{"formula": "graphite (C)", "sg": "P63/mmc, No. 194", "case": "ε_[1-100] = -1%, uniaxial", "xc": "rVV10", "volume [Å³/atom]": 8.7, "measured": "unstrained C (P63/mmc): volume = 8.82 Å³/atom (diffraction)"}
{"formula": "YHf2TaO8", "sg": "I-4m2", "xc": "r2SCAN meta-GGA", "remark": "doubtful: two programs disagree under PBEsol; without LO-TO splitting", "highest zone-center phonon [cm-1]": 903}
{"formula": "Cd3HgSb4As4", "sg": "R3m, No. 160", "case": "+4.5% isotropic strain within the (0001) plane", "xc": "DFT (PBEsol)", "remark": "doubtful", "energy relative to the unstrained cell [meV/atom]": 22.14}
{"formula": "Sr2CuZn", "sg": "R3m, No. 160", "xc": "r2SCAN meta-GGA", "lowest optical phonon at the zone centre (negative if imaginary) [cm⁻¹]": 63.72}
{"formula": "2H-WS2", "xc": "DFT-LDA", "volume [Å³/atom]": 17.1, "measured": "volume = 17.68 Å³/atom (diffraction)"}
{"formula": "RbZnAuS2", "sg": "Cmme, No. 67", "xc": "HSE06 hybrid DFT", "volume [Å³/atom]": 26.0}
{"formula": "Nb4VCN4", "sg": "P-6m2", "xc": "DFT (PBEsol)", "density of states within about 0.2 eV of the Fermi level [states/eV per atom]": 0.312, "shear modulus (Hill average) [GPa]": 200.8, "Young's modulus (Hill average) [GPa]": 499.5, "elastic constant C11 [GPa]": 557.3, "elastic constant C12 [GPa]": 225.8, "elastic constant C13 [GPa]": 138.4}
{"formula": "MgNbPd6", "sg": "P4/mmm, No. 123", "xc": "HSE06 hybrid DFT", "calculated band gap [eV]": 0.00}
{"formula": "Ag2CdTiS2Te2", "sg": "Fmm2, No. 42", "xc": "HSE06 hybrid DFT", "calculated band gap [eV]": 0.77}
{"formula": "Heusler MnFe2Si", "case": "ε_[001] = -0.75%, uniaxial", "xc": "PET-OMat-S (machine-learned potential)", "remark": "without LO-TO splitting", "highest zone-center phonon [cm-1]": 343}
{"formula": "Ti4CuZn", "sg": "P4/mmm, No. 123", "xc": "vdW-DF3-opt2", "density of states within about 0.2 eV of the Fermi level [states/eV per atom]": 0.914}
{"formula": "NbAu5", "sg": "Cmmm", "xc": "r2SCAN meta-GGA", "density [g/cm³]": 16.90, "mean distance to the nearest neighbour [Å]": 2.808, "lattice constant a [Å]": 4.393, "lattice constant b [Å]": 11.98, "lattice constant c [Å]": 4.024, "mean distance from the Nb site to its 12 nearest neighbours [Å]": 2.910}
{"formula": "Pt2S2SeTe", "sg": "Pm, No. 6", "case": "strained +1.5% in shear between [010] and [100]", "xc": "LAK", "density of states within about 0.2 eV of the Fermi level [states/eV per atom]": 0.129}
{"formula": "W4Si3C", "sg": "Fmm2, No. 42", "xc": "r2SCAN meta-GGA", "mean distance from Si to its 6 nearest neighbours [Å]": 2.479}
{"formula": "GaAlBAs3", "sg": "P3m1, No. 156", "case": "at a pressure of 2.5 GPa", "xc": "HSE06 hybrid DFT", "calculated smallest direct gap [eV]": 1.137}
{"formula": "LiYPdGe", "sg": "F-43m, No. 216", "case": "constrained to the LiYPdSn lattice", "xc": "HSE06 hybrid DFT", "calculated band gap [eV]": 0.42}
{"formula": "GaAsTe2", "sg": "R-3m, No. 166", "xc": "r2SCAN meta-GGA", "calculated band gap [eV]": 0.00}
{"formula": "V3NbC2N2", "sg": "Pmm2", "xc": "r²SCAN-L", "density of states within about 0.2 eV of the Fermi level [states/eV per atom]": 0.545, "spin polarisation near the Fermi level [%]": -3.31, "largest spin moment on one atom [μB]": 0.514}
{"formula": "ZrHf2W", "sg": "P4/mmm, No. 123", "xc": "vdW-DF-cx", "volume [Å³/atom]": 20.1}
{"formula": "pyrite-type GeN2", "case": "+1.5% isotropic strain within the (001) plane", "xc": "r²SCAN+D3(BJ)", "lowest optical phonon at the zone centre (negative if imaginary) [cm⁻¹]": 219.3, "mean electronic relative permittivity": 6.831, "long-wavelength refractive index (mean over directions)": 2.614}
{"formula": "AgHg2InSe4", "sg": "I-42m", "xc": "PET-MAD-S 1.6 (machine-learned potential)", "volume [Å³/atom]": 28.9}
{"formula": "LiCuSi4P6", "sg": "Cm, No. 8", "xc": "DFT (PBEsol)", "bulk modulus [GPa]": 86}
{"formula": "Cu4TiTe4", "sg": "I-42m, No. 121", "case": "ε_[110] = +0.75%, uniaxial", "xc": "DFT-LDA", "energy relative to the unstrained cell [meV/atom]": 0.337, "uniaxial stress, positive in tension [GPa]": 0.631}
{"formula": "HgMg3S3Se", "sg": "R3m, No. 160", "xc": "HSE06 hybrid DFT", "volume [Å³/atom]": 24.4}
{"formula": "Zr2CN", "sg": "P3m1, No. 156", "xc": "r²SCAN+SOC", "volume [Å³/atom]": 12.6}
{"formula": "Sn2Si7C", "sg": "R3m, No. 160", "case": "-1.5% isotropic strain within the (0001) plane", "xc": "r2SCAN meta-GGA", "lattice constant a [Å]": 3.808, "lattice constant c [Å]": 48.13, "density [g/cm³]": 3.677, "mean distance to the nearest neighbour [Å]": 2.258, "shortest distance from Si to its first shell of neighbours [Å]": 1.897, "longest distance from Si to its first shell of neighbours [Å]": 2.616}
{"formula": "CaZnAsF", "sg": "P4/nmm, No. 129", "xc": "DFT (PBEsol)", "calculated band gap [eV]": 1.07}
{"formula": "IrGe", "sg": "P213, No. 198", "xc": "HSE06 hybrid DFT", "remark": "without LO-TO splitting", "highest zone-center phonon [cm-1]": 228}
{"formula": "L12 AuCu3", "sg": "Pm-3m", "xc": "MACE-MPA-0 (machine-learned potential)", "formation energy [eV/atom]": -0.03, "measured": "formation enthalpy = -0.0694 eV/atom (L12)"}
{"formula": "BaCaTiSnO6", "sg": "F-43m, No. 216", "xc": "r2SCAN meta-GGA", "remark": "doubtful: the cell and its end members may not have kept one structure", "energy of mixing from Ba2TiSnO6 and Ca2TiSnO6 in the Fm-3m structure [meV/atom]": 14.59}
{"formula": "NaMgBN2", "sg": "I-4m2", "case": "-1.5% uniaxial strain along [001]", "xc": "ωB97X", "calculated band gap [eV]": 7.32}
{"formula": "CuInGeS4", "sg": "I-4, No. 82", "xc": "r2SCAN meta-GGA", "remark": "without LO-TO splitting", "highest zone-center phonon [cm-1]": 382}